First-principles data

rhombohedral Al2In2P3As (R3m, No. 160), +3% (0001) biaxial strain by GFN1-xTB (tight binding) -> atomic volume 25 Å^3/atom
Au2CdHfSe2Te2 (Fmm2) by BEEF-vdW -> atomic volume 32 Å^3/atom
NiCu5 (P2/m) by DFT (PBEsol) -> D(E) averaged from about 0.2 eV below to about 0.2 eV above EF 0.437 states/eV per atom
Sr2MnO4 (I4/mmm), +2.4% biaxial strain in the (100) plane, other dimensions held by r2SCAN meta-GGA (remark: not the ground state) -> average nearest-neighbor distance 2.123 Å, d_min(Sr–first shell) 2.614 Å, maximum first-shell Sr–neighbour separation r_max 2.719 Å
cubic CH4 (I-43m, No. 217), 0.5 GPa by HSE06+D3 -> calculated minimum direct energy gap 9.592 eV
tetragonal NbLi3O4 (I4/mmm, No. 139) by optB88-vdW (remark: without LO-TO splitting) -> top zone-centre optical mode 674 cm⁻¹
trigonal TiSn4S4Se6 (P3m1, No. 156), +2.25% (0001) biaxial strain by HSE06+D3(BJ) -> calculated band gap 0.9 eV
hexagonal Pt5Ba (P6/mmm, No. 191) by DFT (PBEsol) -> enthalpy of formation -0.5 eV per atom
I2Br (C2), +3% uniaxial strain along [010], other dimensions held by r2SCAN+D3(BJ) -> lowest zone-center optical phonon frequency (negative if imaginary) 26.50 cm⁻¹
Al2C (P63/mmc) by SevenNet-0 (machine-learned potential) -> enthalpy of formation 0.1 eV per atom
tetragonal ordered Cs0.5Rb1.5Se (P-4m2, No. 115) by DFT (PBEsol) -> atomic volume 43 Å^3/atom
cubic perovskite TaLiO3 by BLYP -> atomic volume 13 Å^3/atom; vs observed: TaLiO3 (R3c): volume 10.57 Å³/atom (293 K, diffraction)
tetragonal FeMn (P4/mmm, No. 123) by DFT (PBEsol) -> atomic volume 10 Å^3/atom
Mg2NH (R-3m) by DD-RSH-CAM -> calculated minimum direct energy gap 3.676 eV
hexagonal Sc2PBi (P6_3/mmc, No. 194), 2 GPa by r2SCAN meta-GGA -> (V − V0)/V0 -2.395 %
tetragonal GaZn2EuSi (I4mm, No. 107) by HISS (remark: without LO-TO splitting) -> top zone-centre optical mode 339 cm⁻¹
W2Mo2Te5Se3 (Pm) by SOGGA (remark: doubtful: it includes the strain energy of another functional's geometry) -> energy of mixing ΔE_mix (reference states: WMoSe4 and WMoTe4, both in space group P-6m2) 17.05 meV per atom
CdNbPt2 (P4/mmm) by r2SCAN-L (remark: doubtful) -> average vF 6.005 10⁵ m/s
Sn2PbSi5 (P-42m) by HISS -> atomic volume 25 Å^3/atom
trigonal Al3CoIr2 (P-3m1, No. 164) by DFT (PBEsol) -> D(E) averaged from about 0.2 eV below to about 0.2 eV above EF 0.472 states/eV per atom, Voigt–Reuss–Hill shear modulus 105.2 GPa, Young's modulus (Voigt–Reuss–Hill average) 273.4 GPa, elastic stiffness c11 386.7 GPa, elastic stiffness c12 156.5 GPa, elastic stiffness c13 136.5 GPa
tetragonal PtHfO4 (I4_1md, No. 109) by DFT (PBEsol) (remark: without LO-TO splitting) -> top zone-centre optical mode 768 cm⁻¹
rhombohedral ordered Hg0.2Zn0.8Te (R3m, No. 160) by PET-OMat-S (machine-learned potential) -> elastic stiffness c44 16.24 GPa, Hill-averaged Poisson ratio 0.301, longitudinal sound velocity vl (polycrystalline) 3.299 km/s, polycrystalline shear wave velocity 1.760 km/s, θD from elastic constants 186.4 K
orthorhombic NiZrHfSi3 (Amm2, No. 38), with the lattice vectors of HfTiNiSi3 by HSE06 hybrid DFT -> calculated band gap 0.0 eV
V3WGa2C2 (P3m1) by r2SCAN meta-GGA -> 300 K lattice-scattering resistivity in the basal plane 15.90 μΩ cm, phonon-limited electrical resistivity ρc at 300 K 100.6 μΩ cm, λ 0.330, 300 K electron mean free path 6.036 nm